CaB3O3(OH)5·4H2O (P21/c)
functional: RPBE
remark: it relaxed far from the starting structure
polycrystalline shear modulus G: 9.83 GPa
tensile modulus (isotropic): 23.0 GPa
orientation-averaged Poisson's ratio: 0.171
elastic constant C11: 35.8 GPa
elastic constant C12: 3.9 GPa
elastic constant C13: 6.1 GPa

rock-salt tantalum carbide (Fm3̄m)
functional: revPBE+D3
polycrystalline shear modulus G: 239 GPa
tensile modulus (isotropic): 583 GPa
orientation-averaged Poisson's ratio: 0.220
elastic constant C11: 805 GPa
elastic constant C12: 117 GPa
elastic constant C13: 117 GPa
measured: shear modulus 221 GPa, Young's modulus 560 GPa, Poisson's ratio 0.24 (face centered cubic), C11 595 GPa (B1, single crystal, ultrasonics), C12 150 GPa (B1, single crystal, neutron data)

hexagonal holmium manganite (P6₃cm)
functional: PBE+D3
polycrystalline shear modulus G: 73.3 GPa
tensile modulus (isotropic): 191 GPa
orientation-averaged Poisson's ratio: 0.304
elastic constant C11: 220 GPa
elastic constant C12: 108 GPa
elastic constant C13: 127 GPa

perovskite KMgF3 (Pm-3m)
functional: vdW-DF3-opt2
polycrystalline shear modulus G: 48.3 GPa
tensile modulus (isotropic): 119 GPa
orientation-averaged Poisson's ratio: 0.230
elastic constant C11: 140 GPa
elastic constant C12: 40.1 GPa
elastic constant C13: 40.1 GPa
measured: shear modulus 48.75 GPa (perovskite, single crystal, 293 K, Hill average of single-crystal constants, ultrasonic pulse), Poisson's ratio 0.233 (cubic perovskite, 293 K, Hill average of single-crystal elastic constants, ultrasonic pulse), C11 138 GPa, C12 44.1 GPa (298 K, ultrasonic pulse superposition)

RTP (rubidium titanyl phosphate)
functional: r²SCAN
polycrystalline shear modulus G: 55.2 GPa
tensile modulus (isotropic): 137 GPa
orientation-averaged Poisson's ratio: 0.245
elastic constant C11: 166 GPa
elastic constant C12: 44.8 GPa
elastic constant C13: 50.1 GPa

cubic magnesium stannide
functional: BLYP
polycrystalline shear modulus G: 26.9 GPa
tensile modulus (isotropic): 64.8 GPa
orientation-averaged Poisson's ratio: 0.202
elastic constant C11: 66.7 GPa
elastic constant C12: 21.0 GPa
elastic constant C13: 21.0 GPa
measured: shear modulus 34.2 GPa (single crystal, isotropic average of measured single-crystal elastic constants), C11 82 GPa, C12 20.8 GPa (300 K)

titanium aluminum carbide 312 MAX phase
functional: GGA-PBEsol
polycrystalline shear modulus G: 135 GPa
tensile modulus (isotropic): 319 GPa
orientation-averaged Poisson's ratio: 0.184
elastic constant C11: 375 GPa
elastic constant C12: 81.5 GPa
elastic constant C13: 74.6 GPa
measured: shear modulus 124 GPa, Young's modulus 260 GPa (polycrystal, nanoindentation), Poisson's ratio 0.2

Ti2AlN (P63/mmc)
functional: optB86b-vdW
polycrystalline shear modulus G: 121 GPa
tensile modulus (isotropic): 291 GPa
orientation-averaged Poisson's ratio: 0.199
elastic constant C11: 319 GPa
elastic constant C12: 70.9 GPa
elastic constant C13: 94.3 GPa
measured: shear modulus 112 GPa (ultrasonic pulse echo), Young's modulus 286 GPa (MAX phase, hexagonal), Poisson's ratio 0.238 (ultrasonic pulse echo)

ThMn12-type titanium beryllide
functional: BLYP
polycrystalline shear modulus G: 124 GPa
tensile modulus (isotropic): 278 GPa
orientation-averaged Poisson's ratio: 0.123
elastic constant C11: 334 GPa
elastic constant C12: 4.3 GPa
elastic constant C13: 40.1 GPa
measured: shear modulus 127 GPa (ceramic, ultrasonic velocity), Young's modulus 282 GPa (D2b), Poisson's ratio 0.099 (D2b)

BaSO4 (Pnma)
functional: vdW-DF2
polycrystalline shear modulus G: 18.0 GPa
tensile modulus (isotropic): 48.7 GPa
orientation-averaged Poisson's ratio: 0.350
elastic constant C11: 87.9 GPa
elastic constant C12: 48.3 GPa
elastic constant C13: 33.7 GPa
measured: shear modulus 22.3 GPa (barite, isotropic polycrystal average), Young's modulus 57.8 GPa (barite, polycrystal, natural massive barite), Poisson's ratio 0.32 (barite, isotropic polycrystal average)

GdFe3(BO3)4 (R32)
functional: RPBE
polycrystalline shear modulus G: 48.4 GPa
tensile modulus (isotropic): 130 GPa
orientation-averaged Poisson's ratio: 0.347
elastic constant C11: 267 GPa
elastic constant C12: 151 GPa
elastic constant C13: 81.5 GPa

platinum (Fm3̄m)
functional: BEEF-vdW
polycrystalline shear modulus G: 47.2 GPa
tensile modulus (isotropic): 132 GPa
orientation-averaged Poisson's ratio: 0.399
elastic constant C11: 266 GPa
elastic constant C12: 193 GPa
elastic constant C13: 193 GPa
measured: shear modulus 61 GPa (fcc), Young's modulus 170 GPa (fcc, 293 K), Poisson's ratio 0.39, C11 358 GPa (extrapolated to 0 K), C12 250.7 GPa (fcc, 298 K)